r2SCAN+rVV10 predicts that Pr₂Cd₃Sb₄ (Pc, no. 7) has a crystallographic density Dx of 6.65 g cm⁻³, a decomposition energy ΔEd (compound minus competing phases) of 15 meV per atom and a density of states at the Fermi level of 0.09 per eV per atom.
r2SCAN predicts that Fe₅Si₃ (I4/mcm, no. 140) (spin polarization neglected) has a volume per atom of 10.5 Å³/atom. In the lab, Fe5Si3 (P63/mcm) shows a volume of 11.58 Å³/atom (diffraction).
r2SCAN gives ZrFeP (P-62m) a ΔEf of -1.02 eV atom⁻¹.
r2SCAN predicts that ZnZrN (P3m1, no. 156) (remark: the magnetic order is undecided) has a largest local moment of 0.20 Bohr magnetons, a μ0M of 0.00 T, an abs(P(EF)) of 0.00 % and an energy advantage of parallel spin alignment over the best alternative arrangement of -1 meV per magnetic atom.
r2SCAN predicts that ordered ScSn₀.₅Ge₀.₅ (Cmcm, no. 63) has a crystallographic density Dx of 5.50 g cm⁻³, a decomposition energy ΔEd (compound minus competing phases) of 68 meV per atom, an atomisation energy per atom of 4.53 eV atom⁻¹ and a density of states at the Fermi level of 0.41 per eV per atom.
r2SCAN predicts that HfRu₅Cu₂ (Pma2, no. 28) (remark: the magnetic order is undecided) has a largest local moment of 0.47 Bohr magnetons, a μ0M of 0.06 T, an abs(P(EF)) of 5 % and an energy advantage of parallel spin alignment over the best alternative arrangement of 0.0 meV per magnetic atom.
r2SCAN predicts that Mn₃Pd₂ (Immm, no. 71) has a magnetization M of 0.00 μB per atom.
r2SCAN+U predicts that Mn₄PtAl₂B₄O₁₂ (I4̄2m, no. 121) has a volume per atom of 11.7 Å³/atom.
r2SCAN+rVV10 predicts that Zn7Al2Sn2GeTe8 (P-4m2) has a crystallographic density Dx of 5.30 g cm⁻³, a decomposition energy ΔEd (compound minus competing phases) of 39 meV per atom and an atomisation energy per atom of 2.88 eV atom⁻¹.
r2SCAN+rVV10 predicts that LuGa₃O₆ (Pna2₁, no. 33) has a crystallographic density Dx of 7.30 g cm⁻³, a decomposition energy ΔEd (compound minus competing phases) of 39 meV per atom and an atomisation energy per atom of 5.66 eV atom⁻¹.
r2SCAN+rVV10 predicts that MgHfPt2Sb2 (R3m) has a magnetization M of 0.00 μB per atom.
r2SCAN+U+rVV10 predicts that CuMoO₄ (Cmcm, no. 63) has a largest local moment of 0.70 Bohr magnetons, a μ0M of 0.00 T and an energy advantage of parallel spin alignment over the best alternative arrangement of -4 meV per magnetic atom.